Calculated properties

When Sc2Mn3Ir in C2/m is calculated with DFT-r2SCAN, the bulk modulus is 101 GPa.

When Au7Pd5Sr in Imm2 is calculated with DFT-r2SCAN, the reflectance (450 nm) is 48 %, the reflectance (550 nm) is 52 %, the reflectance (633 nm) is 56 % and the reflectance (650 nm) is 57 %.

When Ga2NiPdSr in I-4m2 is calculated with DFT-r2SCAN, the interband ε2 (3 eV) is 7.2 and the interband ε2 (5 eV) is 5.1.

We ran r2SCAN+U on F4MnNa in P21/c and found that its other spins edge below the valence band top is 2.16 eV and its other spins edge above the conduction band bottom is 1.75 eV.

When Sb6SnTe10 in R-3m is calculated with r2SCAN+rVV10, the mean Bader basin volume (Sn) is 24.9 Å³, the mean Bader basin volume (Sb) is 25.9 Å³ and the mean Bader basin volume (Te) is 37.5 Å³.

When INa4Sb in I41/amd is calculated with r2SCAN+rVV10, the mean Bader charge (Na) is 0.81 e, the mean Bader charge (Sb) is -2.25 e and the mean Bader charge (I) is -0.98 e.

We ran DFT-r2SCAN on GaNaO4Pd in Imma and found that its r2SCAN gap without the coupling is 1.39 eV.

When ISe4Tc3 in P21/c is calculated with r2SCAN+rVV10, the mean electron mass is 1.70 m_e.

We ran DFT-r2SCAN on K2O6S2 in P321 and found that its volume is 17 Å³/atom. In the lab, K2O6S2 (P321) shows a volume of 17.40 Å³/atom (diffraction).

When AlRhSc in Pnma is calculated with DFT-r2SCAN, the field gradient Vzz (Al) is -1.36 ×10²¹ V/m², the field gradient's asymmetry (Al) is 0.81, the quadrupole coupling size (Al) is 4.81 MHz and the highest NQR line (Al) is 1.31 MHz.

We ran DFT-r2SCAN on P3Pt6Sm2 in I41/amd and found that its electrons per atom (filled shells, Sm 5d) is 2.2, its band centre from the Fermi level (filled shells, Sm 5d) is -3.58 eV, its electrons per atom (filled shells, Pt 5d) is 8.8, its band centre from the Fermi level (filled shells, Pt 5d) is -3.90 eV, its electrons per atom (filled shells, P 3p) is 3.6 and its band centre from the Fermi level (filled shells, P 3p) is -5.42 eV.

We ran DFT-r2SCAN on rock-salt NaF in Fm-3m and found that its bulk over shear modulus is 1.54, its longitudinal sound speed is 5.95 km/s, its transverse sound speed is 3.51 km/s, its mean sound speed is 3.89 km/s, its Debye temperature is 504 K and its minimum lattice thermal conductivity is 1.4 W/(m K). As measured, NaF (Fm-3m) has a longitudinal speed of sound of 5.66 km/s (cubic, single crystal, 298 K), a transverse speed of sound of 3.33 km/s (isotropic speed) and a Debye temperature of 492 K (NaCl structure, 298 K, from elastic constants).